Simulation summary

| Formula | Symmetry | Case | Method | Remark | Result | expt. |
|---|---|---|---|---|---|---|
| AgBaFSe | P4/nmm | - | HSE | - | ΔH$_f$ -2.2 eV per atom | - |
| FrGaS$_2$ (francium gallium sulfide) | C2/c | - | r²SCAN | - | volume per atom 33 Å^3/atom | - |
| MnCo$_4$Ge$_6$ (manganese cobalt germanide) | I-42m | - | GGA-PBEsol | - | polycrystalline shear wave velocity 3.118 km/s; θ$_D$^el 427.7 K | - |
| MnCu$_2$O$_5$ (manganese copper oxide) | C2/m | - | HSE | - | mean density of states in a window of roughly ±0.4 eV centred on E$_F$ 0.239 states/eV per atom | - |
| Ba2ZrSnO6 | Fm-3m | - | HSE | - | energy relative to the composition-weighted average of BaZrO$_3$ and BaSnO$_3$ in their I4/mcm forms -23.91 meV atom⁻¹ | - |
| Mg-Au-Ag compound Mg$_2$AuAg | Fm-3m | Cd$_{\mathrm{Mg}}$, substituted fraction x = 1/16 | MS0 | doubtful: it includes the strain energy of another functional's geometry | energy of substitution 0.7 eV | - |
| Al$_2$AsGaP$_2$(010) slab | Imm2 | film thickness 3.9 Å | SevenNet-0+D3(BJ) (machine-learned potential) | - | surface energy 0.8 J/m2 | - |
| Co-Pt-Ni compound Co$_5$Pt$_4$Ni$_4$ | I4/m | (110) slab, film thickness 13.0 Å | PET-OMat-S (machine-learned potential) | - | surface energy 2.3 J/m2 | - |
| Ba-La-Ag compound Ba$_2$LaAg$_6$ | P6/mmm | (10-10) slab, film thickness 14.4 Å | HSE12s | doubtful: it includes the strain energy of another functional's geometry | surface energy 0.6 J/m2 | - |
| fcc Ni(111) slab | - | film thickness 14.0 Å | GGA-PBEsol | - | calculated electronic band gap 0.0 eV | bulk Ni (Fm-3m): band gap 0 eV (a metal, no gap) |
| Ta-Mo compound Ta$_3$Mo | Immm | neutral V$_{\mathrm{Ta}}$ (site 2 of 2), 36-site supercell, μ_Ta at the Ta-rich limit | r²SCAN | - | formation enthalpy 3.5 eV | - |
| V-Rh compound VRh$_3$ | Pm-3m | - | HSE | - | mean density of states in a window of roughly ±0.4 eV centred on E$_F$ 0.397 states/eV per atom | - |
| Co3Pt2Ni4 | - | (100) film, about 11 Å thick (on the ordered crystal's own axes) | HSE | - | mean density of states in a window of roughly ±0.2 eV centred on E$_F$ 0.229 states/eV per atom; spin polarisation in the vicinity of the Fermi level -10.45 %; maximum site-projected spin moment 2.348 μB | - |
| tetragonal Pd2ErSi2 | #139 | - | HSE12s | - | mean density of states in a window of roughly ±0.2 eV centred on E$_F$ 0.374 states/eV per atom; spin polarisation in the vicinity of the Fermi level -4.39 %; maximum site-projected spin moment 3.038 μB | ordered moment 8.8 μB (for Er) |
| BaZnOS | P3m1 | Cl substituting for O, 1 in 9 | HSE | - | calculated largest gap near E$_F$ 3.132 eV; calculated HOMO-LUMO gap 0.000 eV | undoped BaZnOS (Cmcm): optical gap 3.9 eV (give or take 0.3, at an unstated temperature, by diffuse-reflectance spectroscopy) |
| vacancy-ordered double perovskite Br$_6$Cs$_2$Hf(111) slab | Fm-3m | film thickness 12.4 Å | r²SCAN+rVV10+SOC | - | surface energy 0.2 J/m2 | - |
| Nb$_9$BiS$_{17}$ (niobium bismuth sulfide) | R3m | - | r²SCAN+D3(BJ) | - | mean density of states in a window of roughly ±0.4 eV centred on E$_F$ 0.459 states/eV per atom | - |
| SiTe$_3$Y | P-31m | two-dimensional structure, 2-layer stack | HSE06+D3 | - | cleavage energy E$_{cl}$ 0.2 J/m2 | - |
| La-Pd-Ag compound La$_4$Pd$_2$Ag$_5$ | P2/m | (100) slab, film thickness 22.1 Å | r²SCAN | - | mean density of states in a window of roughly ±0.2 eV centred on E$_F$ 0.703 states/eV per atom | - |
| B2 RuV | - | Ge$_{\mathrm{V}}$, Ge doping level: 6.25% | mBEEF | - | spin polarisation in the vicinity of the Fermi level 60.55 %; total spin moment per cell 12.68 μB; maximum site-projected spin moment 1.158 μB | - |
| Pd5Ag | P4/mmm | (101) surface, 10.7 Å film | r²SCAN | - | average nearest-neighbor distance 2.701 Å; vertical distance between the film's topmost and bottommost nuclei 9.621 Å; smallest interatomic separation 2.634 Å | - |
| CoPt3 | I4/mmm | - | r²SCAN-L | doubtful: it includes the strain energy of another functional's geometry | ΔH$_f$ 0.0 eV per atom | - |
| As$_5$Ga$_6$Sb | P3m1 | neutral V$_{\mathrm{As}}$ (site 5 of 5), 36-atom host supercell, chemical potentials taken from the elemental phases | LDA | doubtful: it includes the strain energy of another functional's geometry | formation enthalpy 3.2 eV | - |
| ZrTi$_2$VS$_8$ (zirconium titanium vanadium sulfide) | P-1 | neutral Ti$_{\mathrm{i}}$, supercell of 36 atoms | r²SCAN+D3(BJ)-ATM | - | mean density of states in a window of roughly ±0.4 eV centred on E$_F$ 0.263 states/eV per atom; spin polarisation in the vicinity of the Fermi level 67.59 %; total spin moment per cell 6.99 μB; maximum site-projected spin moment 1.832 μB | - |
| Ti$_2$V$_2$C$_3$ (titanium vanadium carbide) | C2/m | - | SG4 | - | mean density of states in a window of roughly ±0.4 eV centred on E$_F$ 0.439 states/eV per atom | - |
| ZrMn$_2$B$_2$ (zirconium manganese boride) | I4/mmm | neutral B$_{\mathrm{i}}$, supercell of 25 atoms | r²SCAN | - | mean density of states in a window of roughly ±0.4 eV centred on E$_F$ 0.561 states/eV per atom; spin polarisation in the vicinity of the Fermi level 30.03 %; total spin moment per cell 15.9 μB; maximum site-projected spin moment 1.854 μB | - |
| Nb$_2$MoVS$_8$ (niobium molybdenum vanadium sulfide) | P-6m2 | - | rVV10 | - | bulk elastic modulus 52 GPa | - |
| Ag-Ga-Al compound AgGa$_3$Al | P6$_3$mc | neutral Ga$_{\mathrm{Ag}}$, supercell of 40 atoms | rev-vdW-DF2 | doubtful | mean density of states in a window of roughly ±0.4 eV centred on E$_F$ 0.339 states/eV per atom | - |
| BrH$_3$O | - | neutral V$_{\mathrm{O}}$ in a sheet, supercell of 35 atoms | GGA-PBEsol | doubtful | IP 7.3 eV | - |
| TiNbW4N6 | Pmm2 | C substituting for N (site 1 of 4), 1 in 12 | PET-OMAD-S (machine-learned potential) | - | energy of substitution 0.8 eV | - |
| Y$_4$Ga$_2$O (yttrium gallium oxide) | I4/mmm | (100) slab, film thickness 9.0 Å | r²SCAN+D3(BJ) | - | mean density of states in a window of roughly ±0.2 eV centred on E$_F$ 0.589 states/eV per atom | - |
| YPd$_2$Si$_2$ (yttrium palladium silicide) | - | thin (100)-oriented layer, thickness ~8 Å, Pt replacing the outermost Pd atoms | HSE | - | mean density of states in a window of roughly ±0.2 eV centred on E$_F$ 0.358 states/eV per atom | - |